{"compound": "C10H12CuN2O8S2", "space_group": "P21/c", "method": "r2SCAN+rVV10", "gap slope with pressure [meV/GPa]": -8.9, "calculated gap slope with log volume [eV]": 0.18, "calculated least direct gap slope with log volume [eV]": 0.40, "hydrostatic bulk modulus [GPa]": 19.8}
{"compound": "trigonal Mg2BaSb2", "space_group": "P-3m1", "method": "r2SCAN+rVV10", "gap slope with pressure [meV/GPa]": -18.2, "calculated gap slope with log volume [eV]": 0.74, "calculated least direct gap slope with log volume [eV]": 0.70, "hydrostatic bulk modulus [GPa]": 41.0}
{"compound": "SrZrTeO6", "space_group": "P-31c", "method": "DFT (r2SCAN)", "gap slope with pressure [meV/GPa]": 39.7, "calculated gap slope with log volume [eV]": -3.28, "calculated least direct gap slope with log volume [eV]": -3.27, "hydrostatic bulk modulus [GPa]": 82.7}
{"compound": "triclinic C18H21O6P", "space_group": "P1", "method": "r2SCAN+rVV10", "gap slope with pressure [meV/GPa]": -64.4, "calculated gap slope with log volume [eV]": 0.74, "calculated least direct gap slope with log volume [eV]": 0.81, "hydrostatic bulk modulus [GPa]": 11.5}
{"compound": "cubic CoMnTiGe", "space_group": "F-43m", "method": "DFT (r2SCAN)", "gap slope with pressure [meV/GPa]": 4.0, "calculated gap slope with log volume [eV]": -0.88, "calculated least direct gap slope with log volume [eV]": -0.32, "hydrostatic bulk modulus [GPa]": 221}
{"compound": "monoclinic Na3InP2O8", "space_group": "C2/m", "method": "DFT (r2SCAN)", "gap slope with pressure [meV/GPa]": 57.4, "calculated gap slope with log volume [eV]": -4.61, "calculated least direct gap slope with log volume [eV]": -4.61, "hydrostatic bulk modulus [GPa]": 80.3}
{"compound": "C12H11NO3", "space_group": "P-1", "method": "r2SCAN+rVV10", "gap slope with pressure [meV/GPa]": -146, "calculated gap slope with log volume [eV]": 1.68, "calculated least direct gap slope with log volume [eV]": 2.58, "hydrostatic bulk modulus [GPa]": 11.5}
{"compound": "CoGeSe", "space_group": "P21", "method": "DFT (r2SCAN)", "gap slope with pressure [meV/GPa]": 2.3, "calculated gap slope with log volume [eV]": -0.28, "calculated least direct gap slope with log volume [eV]": -0.60, "hydrostatic bulk modulus [GPa]": 123}
{"compound": "Cu2Ge(PO4)2(OH)2·4H2O", "space_group": "P21/c", "method": "DFT (r2SCAN)", "gap slope with pressure [meV/GPa]": -54.8, "calculated gap slope with log volume [eV]": 1.84, "calculated least direct gap slope with log volume [eV]": 1.87, "log moment slope with log volume": 0.04, "hydrostatic bulk modulus [GPa]": 33.6}
{"compound": "triclinic SnAg2BaTe3S", "space_group": "P1", "method": "r2SCAN+rVV10", "gap slope with pressure [meV/GPa]": -77.2, "calculated gap slope with log volume [eV]": 2.31, "calculated least direct gap slope with log volume [eV]": 2.31, "hydrostatic bulk modulus [GPa]": 29.9}
{"compound": "monoclinic ordered CaSe0.75S0.25", "space_group": "P2/c", "method": "r2SCAN+rVV10", "gap slope with pressure [meV/GPa]": -42.8, "calculated gap slope with log volume [eV]": 2.40, "calculated least direct gap slope with log volume [eV]": 2.40, "hydrostatic bulk modulus [GPa]": 56.0}
{"compound": "monoclinic CrNa2F4", "space_group": "P21/c", "method": "r2SCAN+U", "gap slope with pressure [meV/GPa]": 8.5, "calculated gap slope with log volume [eV]": -0.42, "calculated least direct gap slope with log volume [eV]": -0.17, "log moment slope with log volume": 0.02, "hydrostatic bulk modulus [GPa]": 49.5}
{"compound": "monoclinic SnCs4O4", "space_group": "P21/c", "method": "r2SCAN+rVV10", "gap slope with pressure [meV/GPa]": 154, "calculated gap slope with log volume [eV]": -4.31, "calculated least direct gap slope with log volume [eV]": -4.57, "hydrostatic bulk modulus [GPa]": 28.0}
{"compound": "Ba8Bi4O17", "space_group": "Cm", "method": "DFT (r2SCAN)", "gap slope with pressure [meV/GPa]": -18.6, "calculated gap slope with log volume [eV]": 1.34, "calculated least direct gap slope with log volume [eV]": 1.34, "hydrostatic bulk modulus [GPa]": 72.1}
{"compound": "cubic SrN2O6", "space_group": "Pa-3", "method": "DFT (r2SCAN)", "gap slope with pressure [meV/GPa]": 5.5, "calculated gap slope with log volume [eV]": -0.20, "calculated least direct gap slope with log volume [eV]": -0.20, "hydrostatic bulk modulus [GPa]": 37.2, "measured": "bulk modulus 33.7 GPa (at 293 K)"}
{"compound": "K4Au2BiSb", "space_group": "Amm2", "method": "r2SCAN+rVV10", "gap slope with pressure [meV/GPa]": 4.8, "calculated gap slope with log volume [eV]": -0.09, "calculated least direct gap slope with log volume [eV]": 0.05, "hydrostatic bulk modulus [GPa]": 18.8}
{"compound": "triclinic C9H10EuNO12", "space_group": "P-1", "method": "r2SCAN+rVV10", "gap slope with pressure [meV/GPa]": 25.7, "calculated gap slope with log volume [eV]": -0.69, "calculated least direct gap slope with log volume [eV]": -0.77, "log moment slope with log volume": 0.10, "hydrostatic bulk modulus [GPa]": 27.0}
{"compound": "triclinic Na4SeO5", "space_group": "P-1", "method": "DFT (r2SCAN)", "gap slope with pressure [meV/GPa]": 37.7, "calculated gap slope with log volume [eV]": -2.02, "calculated least direct gap slope with log volume [eV]": -2.10, "hydrostatic bulk modulus [GPa]": 53.4}
{"compound": "hexagonal InCa3Na3P4", "space_group": "P63mc", "method": "DFT (r2SCAN)", "gap slope with pressure [meV/GPa]": -25.5, "calculated gap slope with log volume [eV]": 1.04, "calculated least direct gap slope with log volume [eV]": 1.04, "hydrostatic bulk modulus [GPa]": 41.0}
{"compound": "tetragonal NbCrF6", "space_group": "I4/mmm", "method": "r2SCAN+U", "gap slope with pressure [meV/GPa]": -31.2, "calculated gap slope with log volume [eV]": 1.64, "calculated least direct gap slope with log volume [eV]": 1.61, "log moment slope with log volume": 0.15, "hydrostatic bulk modulus [GPa]": 52.6}
{"compound": "Sr2GeAsN", "space_group": "P21/m", "method": "DFT (r2SCAN)", "gap slope with pressure [meV/GPa]": 1.9, "calculated gap slope with log volume [eV]": -0.10, "calculated least direct gap slope with log volume [eV]": -0.37, "hydrostatic bulk modulus [GPa]": 50.6}
{"compound": "trigonal PtAgRbF6", "space_group": "P312", "method": "DFT (r2SCAN)", "gap slope with pressure [meV/GPa]": -31.2, "calculated gap slope with log volume [eV]": 0.59, "calculated least direct gap slope with log volume [eV]": 0.47, "hydrostatic bulk modulus [GPa]": 19.0}
{"compound": "trigonal TiYSbO6", "space_group": "P-31c", "method": "DFT (r2SCAN)", "gap slope with pressure [meV/GPa]": 16.3, "calculated gap slope with log volume [eV]": -2.53, "calculated least direct gap slope with log volume [eV]": -2.79, "hydrostatic bulk modulus [GPa]": 155}
{"compound": "triclinic WIn3O7", "space_group": "P1", "method": "r2SCAN+U", "gap slope with pressure [meV/GPa]": 31.0, "calculated gap slope with log volume [eV]": -5.27, "calculated least direct gap slope with log volume [eV]": -5.27, "log moment slope with log volume": 0.10, "hydrostatic bulk modulus [GPa]": 170}
{"compound": "Er3BeCrS7", "space_group": "P63", "method": "DFT (r2SCAN)", "remark": "4f levels left out; 4f moments left out", "gap slope with pressure [meV/GPa]": -49.0, "calculated gap slope with log volume [eV]": 2.79, "log moment slope with log volume": 0.20, "hydrostatic bulk modulus [GPa]": 57.0}
{"compound": "monoclinic Cd2HgSe3", "space_group": "Cc", "method": "r2SCAN+rVV10", "gap slope with pressure [meV/GPa]": 34.9, "calculated gap slope with log volume [eV]": -1.88, "calculated least direct gap slope with log volume [eV]": -1.88, "hydrostatic bulk modulus [GPa]": 53.9}
{"compound": "hexagonal La2O3", "space_group": "P-3m1", "method": "DFT (r2SCAN)", "gap slope with pressure [meV/GPa]": 3.5, "calculated gap slope with log volume [eV]": -0.40, "calculated least direct gap slope with log volume [eV]": -0.06, "hydrostatic bulk modulus [GPa]": 116, "measured": "bulk modulus 113 GPa (A-type hexagonal)"}
{"compound": "hexagonal Ca5P3O12F", "space_group": "P63/m", "method": "DFT (r2SCAN)", "gap slope with pressure [meV/GPa]": 60.8, "calculated gap slope with log volume [eV]": -5.71, "calculated least direct gap slope with log volume [eV]": -5.88, "hydrostatic bulk modulus [GPa]": 93.9, "measured": "bulk modulus 98 GPa (fluorapatite)"}
{"compound": "Ca3GaAs3", "space_group": "P63/m", "method": "r2SCAN+rVV10", "gap slope with pressure [meV/GPa]": -35.7, "calculated gap slope with log volume [eV]": 1.53, "calculated least direct gap slope with log volume [eV]": 0.38, "hydrostatic bulk modulus [GPa]": 43.0}
{"compound": "orthorhombic C4H7InO5", "space_group": "Cmcm", "method": "r2SCAN+rVV10", "gap slope with pressure [meV/GPa]": 76.7, "calculated gap slope with log volume [eV]": -0.94, "calculated least direct gap slope with log volume [eV]": -0.93, "hydrostatic bulk modulus [GPa]": 12.3}
{"compound": "cubic MnCo5Se8", "space_group": "F-43m", "method": "DFT (r2SCAN)", "gap slope with pressure [meV/GPa]": -18.6, "calculated gap slope with log volume [eV]": 1.64, "calculated least direct gap slope with log volume [eV]": 0.96, "log moment slope with log volume": 0.55, "hydrostatic bulk modulus [GPa]": 88.3}
{"compound": "Cs2LiCr(CN)6", "space_group": "Fm-3m", "method": "DFT (r2SCAN)", "gap slope with pressure [meV/GPa]": -102, "calculated gap slope with log volume [eV]": 2.60, "calculated least direct gap slope with log volume [eV]": 2.24, "log moment slope with log volume": -0.03, "hydrostatic bulk modulus [GPa]": 25.5}